With GGA-PBE, we obtain for a neutral vacancy on the Zn sublattice in ordered LiZnAs<sub>0.75</sub>P<sub>0.25</sub> (P-43m) (supercell of 24 atoms) a computed widest DOS gap near the Fermi level E<sub>F</sub> of 0.954 eV and a computed highest occupied to lowest unoccupied eigenvalue gap of 0.000 eV.
Calculations on MgZn5O6 (P3m1) with HSE yield a computed widest DOS gap near the Fermi level E<sub>F</sub> of 2.737 eV and a computed highest occupied to lowest unoccupied eigenvalue gap of 2.737 eV.
Calculations on Li<sub>3</sub>Al<sub>2</sub>GaO<sub>6</sub> (C2/m) with TPSS yield a computed widest DOS gap near the Fermi level E<sub>F</sub> of 5.446 eV and a computed highest occupied to lowest unoccupied eigenvalue gap of 5.446 eV.
Calculations on substitutional F on the O site (5-fold site) in ordered Rb<sub>0.5</sub>Na<sub>0.5</sub>HO (Pm) (doped with 25% fluorine, biaxially strained by +1% in the ordered crystal's own (001) plane) with PBE0 yield a computed widest DOS gap near the Fermi level E<sub>F</sub> of 2.155 eV, a computed highest occupied to lowest unoccupied eigenvalue gap of 0.755 eV, a total spin moment per cell of 1 Bohr magnetons and a largest on-site spin moment of 0.049 Bohr magnetons.
Experimentally, undoped KO3Cl (P21/m) has a band gap of 8.0 eV (reflection and photoemission yield spectra). Calculations on a neutral O vacancy in KO3Cl phase II (R3m) (45-atom cell) with r²SCAN yield a computed widest DOS gap near the Fermi level E<sub>F</sub> of 3.896 eV and a computed highest occupied to lowest unoccupied eigenvalue gap of 3.896 eV.
Calculations on ordered Ga<sub>0.5</sub>Al<sub>0.5</sub>P<sub>0.375</sub>As<sub>0.625</sub> (Pm) with r²SCAN yield a computed widest DOS gap near the Fermi level E<sub>F</sub> of 1.483 eV and a computed highest occupied to lowest unoccupied eigenvalue gap of 1.483 eV.
Experiment gives undoped NaSbTe2 (alloy, Fm-3m) a band gap of 0.47 eV. With PBE0@PBE, we obtain for a neutral vacancy on the Te sublattice in NaSbTe<sub>2</sub> (R-3m) (supercell of 28 atoms) a computed widest DOS gap near the Fermi level E<sub>F</sub> of 1.594 eV and a computed highest occupied to lowest unoccupied eigenvalue gap of 1.594 eV.
With optB88-vdW, we obtain for Hf substituting for Sc (site 2 of 2) in YSc4InN6 (C2/m) (1 in 12) a computed widest DOS gap near the Fermi level E<sub>F</sub> of 0.847 eV and a computed highest occupied to lowest unoccupied eigenvalue gap of 0.000 eV.
Calculations on a neutral vacancy on the N sublattice (next to 1 Ge and 2 Si) in ordered Ge<sub>1.5</sub>Si<sub>1.5</sub>N<sub>4</sub> (R3) (supercell of 28 atoms) with mBJ (remark: doubtful) yield a computed widest DOS gap near the Fermi level E<sub>F</sub> of 1.534 eV.
Calculations on Ge substituting for Bi in rhombohedral BiFeO3 (R3c) (1 in 6) with GGA-PBE yield a computed widest DOS gap near the Fermi level E<sub>F</sub> of 0.361 eV and a computed highest occupied to lowest unoccupied eigenvalue gap of 0.000 eV.
With GGA-PBEsol, we obtain for substitutional Mg on the Bi site in LaBiAl<sub>2</sub>O<sub>6</sub> (R32) (substitution level 1/4) a computed widest DOS gap near the Fermi level E<sub>F</sub> of 3.098 eV and a computed highest occupied to lowest unoccupied eigenvalue gap of 0.000 eV.
With HSE, we obtain for a neutral Ti antisite on the Si site (site 2 of 2) in TiSi<sub>3</sub>O<sub>8</sub> (Cmmm) (supercell of 24 atoms) a computed widest DOS gap near the Fermi level E<sub>F</sub> of 3.500 eV and a computed highest occupied to lowest unoccupied eigenvalue gap of 3.500 eV.